DFT results

formula  space group  system  measured  theory  remark  computed bandgap energy [eV]
Pb2HfSnO6  I4mm  at 2 GPa  -  mBJ  -  3.53
Pb3HfTi2O9  Cmmm  -  -  HSEsol  -  3.24
HfSTe  P3m1  -  -  rVV10  -  0.00
trigonal Sc3Al2BN6  P3m1  -  -  vdW-DF-C09  -  2.65
monoclinic ordered MoS1.5Se0.5  Cm  -  MoS1.5Se0.5 (alloy, P63/mmc): optical gap = 1.79 eV (1 layer, photoluminescence)  HSE06@PBE  -  1.19
hexagonal InTe (indium monotelluride)  P63/mmc  in the unit cell of InSe  unstrained InTe (tetragonal TlSe-type, I4/mcm): band gap = 0.4 eV (77 K, scanning tunnelling spectroscopy)  PBE+D3(BJ)  doubtful: the gap is so narrow that the bands may be crossed or inverted  0.02
trigonal TiMoCN  P3m1  uniaxial strain ε = -0.5% along [1-100]  -  AM05  -  0.00
trigonal ordered MoS0.25Se1.75  P3m1  (0001) plane strained biaxially by -1.5%  -  LDA  -  0.56